{"formula": "ZrHf3CN3", "sg": "Pm-3m, no. 221", "xc": "HSE12s", "N(E) within ~0.2 eV of E_F [states/eV per atom]": 0.213}
{"formula": "SnZrScN", "sg": "P-6m2, no. 187", "xc": "DFT (r2SCAN)", "volume [Å^3/atom]": 17.0}
{"formula": "AgCu2B", "sg": "R3m, no. 160", "xc": "PET-OMat-S (machine-learned potential)", "K_0 [GPa]": 118}
{"formula": "SnPb2Cl6", "sg": "R-3m, no. 166", "case": "on the lattice of Pb2SnBr6", "xc": "hybrid DFT (HSE06)", "remark": "doubtful: a control may not isolate what it is meant to, or may not be quite as described", "theoretical direct gap E_g,dir [eV]": 3.876}
{"formula": "ScNaGeO4", "sg": "I-4, no. 82", "xc": "DFT (PBEsol)", "theoretical direct gap E_g,dir [eV]": 3.990}
{"formula": "Co6SiGe2", "sg": "P-62m, no. 189", "xc": "DFT (PBEsol)", "volume [Å^3/atom]": 11.0}
{"formula": "CdAg2GeSeTe3", "sg": "Cm, no. 8", "xc": "SG4", "arithmetic mean of the Voigt and Reuss shear moduli [GPa]": 13.19, "Young's modulus (Voigt–Reuss–Hill average) [GPa]": 35.88, "ν_VRH": 0.361, "longitudinal sound speed in the polycrystalline material [km s⁻¹]": 3.164, "transverse elastic wave velocity in the polycrystal [km s⁻¹]": 1.478, "Debye characteristic temperature from elastic data [K]": 160.0}
{"formula": "YZnSbS", "sg": "R-3m", "xc": "DD-RSH-CAM", "theoretical bandgap energy [eV]": 0.85}
{"formula": "Zn2AsBr", "sg": "P-4m2, no. 115", "xc": "DFT (r2SCAN)", "ΔH_f [eV per atom]": -0.56}
{"formula": "SnPd5", "sg": "C2/m, no. 12", "xc": "HISS", "N(E) within ~0.2 eV of E_F [states/eV per atom]": 0.307}
{"formula": "InPtRhSc", "sg": "I-4m2, no. 119", "xc": "DFT-LDA", "volume [Å^3/atom]": 16.1}
{"formula": "BiMn2", "sg": "P4/nmm, no. 129", "xc": "DFT (PBEsol)", "remark": "not the ground state", "volume [Å^3/atom]": 16.8}
{"formula": "AlHg2CuS4", "sg": "I-42m, no. 121", "xc": "hybrid DFT (HSE06)", "average electron effective mass [m₀]": 0.16}
{"formula": "PbCsBr3", "sg": "Cmcm, no. 63", "case": "+1.2% biaxial strain in the (010) plane", "measured": "unstrained PbCsBr3 (orthorhombic, Pnma): density = 4.87 g/cm³ (300 K)", "xc": "DFT (r2SCAN)", "a-axis lattice constant [Å]": 4.565, "b [Å]": 14.53, "lattice constant c [Å]": 11.75, "crystallographic density D_x [g/cm^3]": 4.942, "mean nearest-neighbour (NN) spacing [Å]": 3.173, "smallest first-neighbour distance of bromine [Å]": 3.030}
{"formula": "BaSr2CaO4", "sg": "Cmmm", "case": "-0.8% biaxial strain in the (001) plane", "xc": "DFT (r2SCAN)", "lowest Γ-point phonon frequency excluding acoustic modes (imaginary reported as negative) [cm-1]": 84.50, "mean electronic dielectric constant ε_∞": 3.678, "polarization-averaged long-wavelength refractive index": 1.918}
{"formula": "In4Te3", "sg": "R-3m, no. 166", "measured": "In4Te3 (Pnnm): formation enthalpy = -235.5 kJ/mol (powder, 298.15 K, bomb calorimetry of the reaction with Te to InTe)", "xc": "DFT-LDA", "ΔH_f [eV per atom]": -0.28}
{"formula": "RbCs2Br3F6", "sg": "C2/m, no. 12", "xc": "DFT (r2SCAN)", "average electron effective mass [m₀]": 1.21}
{"formula": "ordered Hg0.6Zn0.4Te", "sg": "I-4m2, no. 119", "case": "-1.2% uniaxial strain along [001]", "xc": "hybrid DFT (HSE06)", "volume [Å^3/atom]": 32.6}
{"formula": "CdMg2O3", "sg": "Immm, no. 71", "xc": "hybrid DFT (HSE06)", "theoretical direct gap E_g,dir [eV]": 3.970}
{"formula": "BeLi2SiTe4", "sg": "I-4, no. 82", "case": "at 6 GPa", "xc": "r²SCAN+D3(BJ)-ATM", "volume [Å^3/atom]": 23.7}
{"formula": "MgLu2", "sg": "P6_3/mmc, no. 194", "case": "on the lattice of Lu2In", "xc": "DFT-LDA", "N(E) within ~0.2 eV of E_F [states/eV per atom]": 1.237}
{"formula": "PtSiS3", "sg": "C2/m", "xc": "DFT-LDA", "remark": "doubtful: it includes the strain energy of another functional's geometry", "ΔH_f [eV per atom]": -0.63}
{"formula": "PdIrHfSc", "sg": "F-43m, no. 216", "xc": "hybrid DFT (HSE06)", "ΔH_f [eV per atom]": -1.05}
{"formula": "LiAlS2", "sg": "P-3m1", "xc": "DFT-LDA", "volume [Å^3/atom]": 15.1}